DFT results

Q: What does HSEsol give for orthorhombic NaMnF3 [Pnma]?
A: The elastic stiffness constant C33 is 99.7 GPa, the elastic stiffness constant C44 is 23.0 GPa and the elastic stiffness constant C66 is 28.4 GPa.

Q: What does PET-OMAD, harmonic, on a structure that the potential relaxed and DFT didn't give for stannite Cu2ZnSnSe4 (remark: without LO-TO splitting)?
A: The top zone-centre optical mode is 222 cm^-1.
Experimentally, Cu2ZnSnSe4 (I-4) has a highest zone-centre phonon of 236 cm⁻¹ (powder, Raman).

Task: estimate the HSEsol result for defect chalcopyrite CdIn2Te4 [I-4].
Answer: a-axis length 6.260 Å and cell parameter along the c axis 12.365 Å
Experimentally, it has a = 6.19 Å.

Task: estimate the BLYP result for monoclinic Na2B8O13 [P2_1/c].
Answer: volume per atom 11.7 Å3/atom
In experiments on Na2B8O13 (P21/c), the volume is 10.70 Å³/atom (diffraction).

Q: What does BEEF-vdW give for monoclinic CuP2 [P2_1/c]?
A: The calculated VBM–CBM gap is 0.93 eV.
As measured, CuP2 (P21/c) has a band gap of 1.55 eV (optical absorption edge at room temperature).

Q: What does PBE0 give for montebrasite (LiAl(PO4)(OH))?
A: The static k value is 7.0.

Task: estimate the rVV10 result for tetragonal LaOCl [P4/nmm].
Answer: E_form -3.41 eV atom⁻¹
As measured, it has a formation enthalpy of -1014 kJ/mol (powder, average of published experimental values).

Task: estimate the r2SCAN+rVV10 result for orthorhombic BiCu3S3 [P2_12_12_1].
Answer: calculated VBM–CBM gap 0.91 eV
In the lab, it shows a band gap of 1.2 eV (wittichenite).

Q: What does G0W0 from r2SCAN, plus r2SCAN's shift by spin-orbit coupling give for rhombohedral LiBaB9O15 [R-3c] (r²SCAN-relaxed geometry)?
A: The calculated direct band gap is 9.02 eV.

Task: estimate the PBE0 result for CdSiP2 chalcopyrite (remark: the highest polar mode's).
Answer: Γ-point TO mode frequency 492 cm^-1

Task: estimate the revPBE+D3 result for Li2PbGeS4 [I-42m].
Answer: E_form -0.92 eV atom⁻¹

Q: What does PET-OMat (a learned potential that was trained on PBE), at its own relaxed structure and not DFT's give for A15 Mo3Al?
A: The E_form is -0.21 eV atom⁻¹.

Q: What does HSE06+D3 give for monoclinic RbBiGeS4 [P2_1/c]?
A: The a-axis length is 6.481 Å, the cell length b is 6.678 Å, the cell parameter along the c axis is 17.605 Å and the β angle is 108.70 °.

Task: estimate the BEEF-vdW result for Heusler Rh2MnGe.
Answer: spin magnetic moment of Rh 0.00 μB and spin magnetic moment of Mn 3.70 μB

Task: estimate the G0W0 from PBE result for monoclinic K3SmAs2S8 [C2/c] (at the r2SCAN+rVV10 geometry) (remark: 4f levels left out).
Answer: calculated direct band gap 3.43 eV
As measured, it has a band gap of 2.2 eV (UV/vis/NIR spectroscopy).

Q: What does DFT-LDA give for orthorhombic KV4O10 [Cmcm] (remark: the same as without the splitting, since it is a metal in LDA)?
A: The maximum phonon frequency at Γ with the non-analytical term correction is 1071 cm^-1.

Task: estimate the revTPSS result for dolerophanite (Cu2O(SO4)).
Answer: a-axis length 9.437 Å, cell length b 6.339 Å, cell parameter along the c axis 7.778 Å and β angle 123.13 °
Measurements on it find a = 9.355, b = 6.312, c = 7.628 Å (monoclinic dolerophanite, C2/m setting, x-ray diffraction, on the paper's own axes).

Q: What does optB88-vdW give for spinel CuRh2S4 [Fd-3m]?
A: The volume per atom is 17.2 Å3/atom.
In the lab, it shows a volume of 16.76 Å³/atom (diffraction).

Q: What does AFQMC give for baryte (BaSO4) (r²SCAN-relaxed geometry) (remark: in a supercell of 24 atoms, carried to the infinite crystal by the RPA)?
A: The volume per atom is 14.2 Å3/atom.
Measurements on it find a volume of 14.44 Å³/atom (diffraction).

Q: What does DFT-LDA give for A15 V3Ga?
A: The E_form is -0.21 eV atom⁻¹.

Q: What does MS2 give for hexagonal Ce3Al [P6_3/mmc]?
A: The a-axis length is 6.690 Å and the cell parameter along the c axis is 5.293 Å.
Experiment gives Ce3Al (P63/mmc) a = 7.05, c = 5.462 Å (α, A3).

Task: estimate the PBEsol with its own U and V result for monoclinic MnPS3 [C2/m] (at the r2SCAN+rVV10 geometry).
Answer: spin magnetic moment of Mn 4.47 μB
Experimentally, it has an ordered moment of 4.43 μB (for Mn, by neutron diffraction).

Q: What does r2SCAN meta-GGA give for fluorite TbO2 (4f electrons treated as valence)?
A: The a-axis length is 5.265 Å.
When it is measured, a = 5.22 Å (fluorite type).

Q: What does r2SCAN meta-GGA give for perovskite SrGeO3?
A: The atomization energy per atom is 5.28 eV atom⁻¹.

Task: estimate the r2SCAN+rVV10 result for cubic perovskite BaIrO3.
Answer: volume per atom 12.9 Å3/atom
Experimentally, it has a volume of 13.79 Å³/atom (diffraction).

Task: estimate the vdW-DF2 result for ferroelectric SrBi2Nb2O9 (remark: without LO-TO splitting).
Answer: top zone-centre optical mode 811 cm^-1

Task: estimate the revTPSS result for L12 FeNi3 [Pm-3m].
Answer: volume per atom 10.6 Å3/atom
Measurements on FeNi3 (Pm-3m) find a volume of 11.14 Å³/atom (diffraction).

Task: estimate the DFT-LDA result for Zr2Ga [I4/mcm].
Answer: volume per atom 19.2 Å3/atom
Experimentally, Zr2Ga (I4/mcm) has a volume of 20.39 Å³/atom (diffraction).

Q: What does rev-vdW-DF2 give for rhombohedral MnPSe3 [R-3]?
A: The a-axis length is 6.349 Å and the cell parameter along the c axis is 19.764 Å.
Experiment gives it a = 6.38, c = 20.023 Å (295 K, powder X-ray diffraction).

Q: What does r2SCANh give for YVO4 [I41/amd] (remark: of the electrons alone, at long wavelengths)?
A: The refractive index is 1.95 and the birefringence magnitude is 0.177.
As measured, it has a refractive index of 1.98 (zircon type, at 589 nm, synthetic) and a size of the birefringence of 0.2268 (single crystal, at 589 nm, positive uniaxial).

Q: What does diffusion Monte Carlo give for orthorhombic YF3 [Pnma] (on the r2SCAN structure)?
A: The atomization energy per atom is 6.30 eV atom⁻¹.
Experiment gives it a cohesive energy of 6.14 eV per atom (heats of formation).

Task: estimate the B3LYP result for filled skutterudite CeRu4Sb12.
Answer: spin magnetic moment of Ce 1.03 μB